{"formula": "V3ZrS5Te3", "sg": "P3m1", "case": "on the lattice of Hf3ZrS5Te3", "xc": "BEEF-vdW", "mean density of states in a window of roughly ±0.4 eV centred on EF [states/eV per atom]": 0.765, "spin polarisation near the Fermi level [%]": 72.33, "largest local magnetic moment (spin contribution) [Bohr magnetons]": 1.509}
{"formula": "HfNbBN", "sg": "R3m, rhombohedral", "case": "cell parameters taken from HfNbCN", "xc": "r2SCAN", "basal-plane ρλ [10⁻¹⁶ Ω m²]": 9.886, "product of resistivity and electron mean free path along the c direction [10⁻¹⁶ Ω m²]": 10.73}
{"formula": "Ag2Si", "sg": "R-3m, rhombohedral", "xc": "HSE06", "mean density of states in a window of roughly ±0.2 eV centred on EF [states/eV per atom]": 0.192, "Hill shear modulus [GPa]": 31.03, "Young's modulus (Voigt–Reuss–Hill average) [GPa]": 83.09, "elastic tensor component C11 [GPa]": 138.1, "elastic tensor component C12 [GPa]": 72.71, "elastic tensor component C13 [GPa]": 50.53}
{"formula": "Hf2ZrCo3Zn3In3", "sg": "Imm2", "xc": "r²SCAN+rVV10", "formation energy [eV atom⁻¹]": -0.16}
{"formula": "MgPd5Al4", "sg": "P4/mmm, tetragonal", "xc": "HSE06", "computed band-gap energy [eV]": 0.00}
{"formula": "Ca2Sn3O8", "sg": "C2/m, monoclinic", "xc": "B3LYP", "average volume per atom [Å3/atom]": 14.2}
{"formula": "Zr6C2N", "sg": "P-31m", "xc": "PBEsol", "formation energy [eV atom⁻¹]": -0.88}
{"formula": "ordered In0.75Al0.25As", "sg": "R3m, rhombohedral", "xc": "r2SCAN", "density [g cm⁻³]": 5.156, "mean nearest-neighbour distance [Å]": 2.568, "cell parameter a [Å]": 4.241, "lattice constant c [Å]": 41.62, "As-site bond length averaged over the 4 nearest neighbours [Å]": 2.600}
{"formula": "ordered W0.75Mo0.25Se2", "sg": "P-6m2, hexagonal", "xc": "r2SCAN", "computed smallest valence-to-conduction band gap at the same k-point [eV]": 1.319}
{"formula": "W5Ru3", "sg": "Pm, monoclinic", "xc": "LDA", "remark": "doubtful: it includes the strain energy of another functional's geometry", "formation energy [eV atom⁻¹]": 0.16}
{"formula": "cubic diamond (C)", "case": "biaxial ε∥ = +1.5%, (110) plane", "xc": "r2SCAN", "average volume per atom [Å3/atom]": 5.8, "expt.": "unstrained C (Fd-3m): volume 5.67 Å³/atom (283 K, diffraction)"}
{"formula": "ordered Ge0.125Si0.875", "sg": "P-4m2, tetragonal", "xc": "PBEsol on HSE06 bands + SOC", "orientation-averaged electron mobility at 300 K [cm²/(V s)]": 808.5, "electron mobility perpendicular to the c axis at 300 K [cm²/(V s)]": 850.7, "μe,∥c (300 K) [cm²/(V s)]": 724.0, "μh (300 K, directional average) [cm²/(V s)]": 759.8, "μh (⊥ c, 300 K) [cm²/(V s)]": 762.5, "hole mobility along the c axis at 300 K [cm²/(V s)]": 754.5}